crystal & space group & method & formation enthalpy [eV per atom] & measured \\
\hline
AgBiP$_2$Se$_6$ & R$\bar{3}$ & optB88-vdW & -0.16 & - \\
SrO$_2$ & I4/mmm & PET-MAD (a learned potential that was trained on r2SCAN), at its own relaxed structure and not DFT's & -2.11 & formation enthalpy -630.9 kJ/mol (298 K) \\
IrSb$_3$ & Im$\bar{3}$ & PBE+D3 & -0.32 & formation enthalpy -182 kJ/mol (powder, high-temperature direct synthesis calorimetry) \\
cubic Gd$_2$O$_3$ & - & r2SCAN+D3 & -3.76 & formation enthalpy -1819.6 kJ/mol (298.15 K) \\
LuSi & Cmcm & HSE06+D3 & -0.95 & - \\
CoSn-type RhPb & - & rev-vdW-DF2 & -0.03 & formation enthalpy -33 kJ/mol (high-temperature direct synthesis calorimetry) \\
NaCl-type YbSe & - & revPBE+D3 & -2.04 & formation enthalpy -443.9 kJ/mol, or -2.3004 eV/atom (298 K) \\
CrC$_6$O$_6$ & Pnma & GGA-PBE & -0.78 & - \\
OsGe2 & C2/m & vdW-DF2 & 0.14 & - \\
Cs$_2$CrO$_4$ & Pnma & vdW-DF-cx & -2.16 & formation enthalpy -1429 kJ/mol, or -2.116 eV/atom (orthorhombic) \\
CeCu2Si2 & I4/mmm & LDA & -0.59 & - \\
B2 RhGa & - & r²SCAN & -0.72 & formation enthalpy -146.4 kJ/mol (powder, high-temperature direct synthesis calorimetry) \\
Cd4As2I3 & Pa-3 & optB86b-vdW & -0.34 & - \\
brown phase BaNd$_2$CuO$_5$ & - & r2SCAN+D4 & -2.91 & - \\
CdI2-type VCl$_2$ & P$\bar{3}$m1 & optB86b-vdW & -1.38 & formation enthalpy -452 kJ/mol \\
Ti$_5$Si$_3$ & P6$_3$/mcm & BEEF-vdW, with its ensemble's spread & -0.76 & formation enthalpy -138.4 kcal/mol (298 K) \\